First-principles data

PBE0 predicts that silicon dioxide in I-42d, #122 has a theoretical minimum vertical gap between the valence and conduction bands of 8.23 eV and a ρ of 2.99 g/cm³. Experiment gives SiO2 (P42/mnm) an optical gap of 8.75 eV (single crystal, 290 K, optical absorption threshold). Experiment gives SiO2 (hexagonal quartz-like) a density of 2.65 g/cm³.